{"formula": "La4Hf3O12", "sg": "R-3", "xc": "HSE", "calculated band gap [eV]": 5.58}
{"formula": "2H-TaS2", "sg": "P6_3/mmc", "xc": "optB88-vdW", "density of states N(E) averaged over approximately EF ± 0.2 eV [states/eV per atom]": 0.765}
{"formula": "rutile GeO2", "case": "-1.5% (001) biaxial strain", "measured": "unstrained GeO2 (P42/mnm): volume 9.22 Å³/atom (diffraction)", "xc": "rigid-ion Morse (force field)", "volume [Å³ per atom]": 9.2}
{"formula": "anti-CdI2-type Ta2C", "case": "-2% (0001) biaxial strain", "measured": "unstrained Ta2C (P-3m1): volume 13.77 Å³/atom (293 K, diffraction)", "xc": "MS2", "volume [Å³ per atom]": 13.3}